When Fe$_3$Ni$_3$AlSb (space group No. 38) ((001) plane strained biaxially by +1.5%, remaining dimensions unchanged) is calculated with AM05, the magnetic moment per atom is 0.84 Bohr magnetons per atom.
We ran DFT-PBEsol on C14 ScFe$_2$ and found that its magnetic moment per atom is 0.81 Bohr magnetons per atom. Experimentally, it has a net moment of 0.967 μB/atom (at 4.2 K, by magnetometry).
When LiAg$_3$Ir$_2$O$_6$ (space group No. 12) (ε_[010] = -3%, uniaxial) is calculated with DFT-r2SCAN, the magnetic moment per atom is 0.17 Bohr magnetons per atom.
We ran DFT-r2SCAN on CrFeCoAg (space group No. 216) and found that its magnetic moment per atom is 2.07 Bohr magnetons per atom.
We ran DFT-PBEsol on Mg$_4$VN$_4$ (space group No. 215) (ferromagnetically ordered) and found that its magnetic moment per atom is 0.11 Bohr magnetons per atom.
When TiPtAl2 (space group Fm-3m) (+0.5% uniaxial strain along [110]) is calculated with AM05, the magnetic moment per atom is 0.50 Bohr magnetons per atom.
When Mn$_3$FeF$_8$ (space group No. 10) is calculated with AM05, the magnetic moment per atom is 0.08 Bohr magnetons per atom.
When CoPd2Ni3 (space group Amm2) (-3.6% biaxial strain in the (001) plane) is calculated with DFT-r2SCAN, the magnetic moment per atom is 0.79 Bohr magnetons per atom.
When Co$_6$GeSi$_5$ (space group No. 25) (ε_[001] = -0.75%, uniaxial) is calculated with DFT-PBE, the magnetic moment per atom is 0.23 Bohr magnetons per atom.
We ran DFT-r2SCAN on manganese telluride (space group No. 194) (at 1 GPa) and found that its magnetic moment per atom is 0.00 Bohr magnetons per atom.
We ran DFT-r2SCAN on Ru$_2$CoNiPt$_4$ (space group No. 166) and found that its magnetic moment per atom is 0.64 Bohr magnetons per atom.
We ran HSEsol on La$_2$CoSiO$_6$ (space group No. 123) and found that its magnetic moment per atom is 0.10 Bohr magnetons per atom.
When hexagonal iron germanide (space group No. 191) (ferromagnetically ordered) is calculated with DFT-PBE, the magnetic moment per atom is 0.65 Bohr magnetons per atom. Measurements on FeGe (cubic B20, P213) find a saturation moment per atom of 0.5 μB.
We ran LDA+U on TiVO$_4$ (space group No. 30) (-3.6% equibiaxial strain in (100)) and found that its magnetic moment per atom is 0.17 Bohr magnetons per atom.
We ran DFT-PBE on Ni7Zn5C3 (space group Pmma) and found that its magnetic moment per atom is 0.00 Bohr magnetons per atom.
When MnSnBi (space group No. 69) is calculated with DFT-PBEsol, the magnetic moment per atom is 1.01 Bohr magnetons per atom.
We ran DFT-PBEsol on CoNi$_2$Pd$_2$ (space group No. 160) and found that its magnetic moment per atom is 0.76 Bohr magnetons per atom.
When EuCuO2 (space group R-3m) is calculated with DFT-r2SCAN, the magnetic moment per atom is 1.50 Bohr magnetons per atom.
When CdCr$_3$Mn$_4$O$_{12}$ (space group No. 148) is calculated with DFT-r2SCAN, the magnetic moment per atom is 1.20 Bohr magnetons per atom.
We ran optB88-vdW on MoSn$_2$S$_6$ (space group No. 12) (ε_[100] = +2%, uniaxial) and found that its magnetic moment per atom is 0.07 Bohr magnetons per atom.
When CdMn2ZnSe4 (space group Pm) is calculated with DFT-HSE06 (remark: not the ground state), the magnetic moment per atom is 1.25 Bohr magnetons per atom.
We ran DFT-PBE on TiWCo4 (space group F-43m) (-2% uniaxial strain along [110]) and found that its magnetic moment per atom is 0.26 Bohr magnetons per atom.
We ran DFT-r2SCAN on L12 FeNi$_3$ and found that its magnetic moment per atom is 1.31 Bohr magnetons per atom. In experiments on it, the saturation moment per atom is 1.22 μB (single crystal, 300 K, atomically ordered, volume magnetization).
We ran DFT-PBE on CdCo$_2$O$_3$ (space group No. 12) (+1% equibiaxial strain in (001)) and found that its magnetic moment per atom is 0.00 Bohr magnetons per atom.